Q: What does a fit to the RPA's screening (on r2SCAN's bands) give for CdAl4As4S (space group P1)?
A: The inverse screening length μ is 1.18 Å⁻¹.

Task: estimate the time-dependent r2SCAN result for InCr4Se8 (space group F-43m).
Answer: TDDFT principal electron energy-loss peak position 19.2 eV

Experimentally, Ba2CoGe2O7 (P-421m) has an ordered moment of 2.7 μB (melilite type, orthorhombic Cmm2 description, single crystal, for Co, 4 K, spherical neutron polarimetry) and a saturation moment per atom of 0.275 μB (in a saturating field, in the basal plane, 4 K, magnetization).
Task: estimate the r2SCAN+U+rVV10 result for Ba2CoGe2O7 (space group P-42_1m).
Answer: largest local moment 2.51 μ_B, Js 0.00 T and FM stabilisation energy against the most favourable competing order -3 meV per magnetic atom

Q: What does DFT (r2SCAN) give for SrPtIn2 (space group Cmcm)?
A: The mean atomic volume is 24.6 Å³/atom.

Task: estimate the r2SCAN+rVV10 result for Ba2CuO3 (space group Immm).
Answer: D_calc 6.37 g/cm³, energy relative to competing phases -36 meV atom⁻¹ and cohesive energy (E_coh) 5.11 eV/atom

Q: What does hybrid DFT (HSE06) give for Ag2InAlSe4 (space group I-4)?
A: The calculated E_gap is 1.60 eV.

Q: What does DFT (r2SCAN) give for SmZnPO (space group R-3m)?
A: The formation energy from the elements is -2.07 eV/atom.

Task: estimate the r2SCAN+rVV10 result for a (103)-oriented surface of AgGe2Te3 (space group Immm).
Answer: electron work function 4.91 eV